Computed values

In5AlP6 (No. 115), under an applied pressure of 3 GPa; PET-OMAD-S (machine-learned potential); mean atomic volume 23.5 Å³/atom
8H-SiC (No. 186), -3% [0001] uniaxial strain; EDIP (force field); mean atomic volume 10.2 Å³/atom [observed: unstrained SiC (8-layer polytype, P63mc): volume 10.34 Å³/atom (diffraction)]
AgCuFeO2 (Pnma); PBE+U; mean atomic volume 13.4 Å³/atom
Hf4Al2CO (P-3m1); DFT (PBE); mean atomic volume 16.2 Å³/atom
Sr3CdFe2O6 (No. 12), (100)-plane biaxial strain: +1.6%; DFT (PBE); mean atomic volume 14.8 Å³/atom
Fe5Pt2Ni3 (No. 10), under an applied pressure of 4 GPa; DFT (PBEsol); mean atomic volume 11.7 Å³/atom
CTi3O8 (No. 156); GFN1-xTB (tight binding); mean atomic volume 17.8 Å³/atom
Zr2Cd (No. 139); TPSS; mean atomic volume 21.9 Å³/atom
Hf2Ti2N3 (No. 160); DFT (LDA); mean atomic volume 11.5 Å³/atom
HfSnO4 (No. 65); DFT (PBE); mean atomic volume 12.7 Å³/atom
PbZnTe2 (No. 140), under an applied pressure of 4 GPa; DFT (PBE); mean atomic volume 26.6 Å³/atom
In2PAs (No. 115); PET-OMAD-S (machine-learned potential); mean atomic volume 26.8 Å³/atom